First-principles data

- NiPdGe [Pnma, #62], (001) slab, spin-restricted: r2SCAN work function 4.53 eV
- Cu<sub>3</sub>Ru<sub>4</sub>O<sub>12</sub> [Im-3, #204], V<sub>O</sub>[0] defect, O-rich limit: r2SCAN E<sub>form</sub> 3.44 eV
- ordered Mg<sub>0.125</sub>Zn<sub>0.875</sub>O [Cm, #8]: HSE06 magnetic moment per atom 0.00 μ_B/atom
- HgGa4As4Se [R3m], (0001) surface: r²SCAN+rVV10 surface energy per unit area 0.74 J m-2
- Zr<sub>6</sub>CoSb<sub>2</sub> [P-62m, #189], (11-20) slab, spin-restricted: r2SCAN surface energy per unit area 1.57 J m-2
- Ta3Ni4 [I4/mmm]: r2SCAN density ρ 13.49 g/cm3, E<sub>hull</sub> (compound itself excluded from the hull) 30 meV atom⁻¹, cohesive energy per atom 6.34 eV atom⁻¹, DOS at the Fermi level 0.47 per eV per atom
- ThRu<sub>3</sub>B<sub>2</sub> [P6/mmm, #191], (30-31) slab: r2SCAN work function 3.84 eV
- double perovskite Sr<sub>2</sub>NiMoO<sub>6</sub> [I4/m, #87], (100) slab: r²SCAN+U+rVV10 (remark: about 0.7 eV less on a face of like energy) electron affinity (semilocal DFT) 3.77 eV, ionization potential (semilocal DFT) 6.32 eV
- K<sub>4</sub>MgBr<sub>6</sub> [R-3c, #167]: r²SCAN+rVV10 K<sub>0</sub> 19 GPa
- MgZnSnO<sub>4</sub> [P4<sub>1</sub>22, #91]: r2SCAN density ρ 5.64 g/cm3, E<sub>hull</sub> (compound itself excluded from the hull) -18 meV atom⁻¹, cohesive energy per atom 4.66 eV atom⁻¹
- Al<sub>4</sub>SiC<sub>4</sub> [P6<sub>3</sub>mc, #186]: r²SCANh volume 11.1 Å³ per atom [lab value: volume = 11.20 Å³/atom (298 K, diffraction)]
- PbAl2O4 [Ama2]: r2SCAN density ρ 5.42 g/cm3, cohesive energy per atom 5.77 eV atom⁻¹ [lab value: PbAl2O4 (P21): density = 5640 kg/m³]
- quadruple perovskite SrCu3Fe4O12 [Im-3]: r2SCAN density ρ 5.97 g/cm3, E<sub>hull</sub> (compound itself excluded from the hull) 11 meV atom⁻¹, cohesive energy per atom 4.76 eV atom⁻¹, DOS at the Fermi level 0.14 per eV per atom
- YInS2 [R-3m]: r²SCAN+rVV10 K<sub>0</sub> 49 GPa
- CuIn<sub>3</sub>As<sub>2</sub>Se<sub>2</sub> [P-4m2, #115], O<sub>i</sub> defect: the study of a defect (r²SCAN+rVV10, against HSE06's band edges) mid-gap defect formation energy in the most favourable chemical-potential limit 1.97 eV, energy to form the interstitial from its elemental reservoir at a mid-gap Fermi level -0.73 eV
- Ca<sub>3</sub>PbFe<sub>12</sub>Ti<sub>16</sub>O<sub>48</sub> [R3, #146]: r²SCAN+U formation energy from the elements -2.72 eV atom⁻¹
- Ni<sub>2</sub>FeO<sub>4</sub> [Fd-3m, #227]: r2SCAN magnetic moment per atom 0.29 μ_B/atom
- Cu<sub>2</sub>BeSiS<sub>4</sub> [I-42m, #121]: HSE06 calculated energy band gap 2.76 eV
- Mg2Ti3O8 [P63mc]: DD-r²SCANH calculated energy band gap 5.20 eV
- LaAg3Sn2 [P6/mmm]: r²SCAN+rVV10 magnetic moment per atom 0.00 μ_B/atom
- Nd<sub>4</sub>TiSn<sub>3</sub>O<sub>14</sub> [R-3m, #166], (20-25) slab: r2SCAN (remark: may be polar) surface energy per unit area 1.49 J m-2
- MgZr2N [R-3m], interstitial He: r2SCAN binding energy of a single interstitial He atom -1.77 eV, lattice volume expansion due to a single helium interstitial 5.2 Å^3, He-induced change in net cell magnetic moment (one atom added) 0.00 μ_B
- ThAu<sub>2</sub> [P6/mmm, #191], (11-22) slab: r²SCAN+rVV10 surface energy per unit area 1.44 J m-2
- Sc<sub>2</sub>Pt<sub>3</sub>Si<sub>5</sub> [Ibam, #72], (101) slab: PET-MAD, on structures that it relaxed and DFT didn't (remark: on (101), with the saddle 0.61 eV below the gas) dissociative adsorption barrier of gas-phase H<sub>2</sub>S (MLIP, on MLIP-relaxed structures) 0.00 eV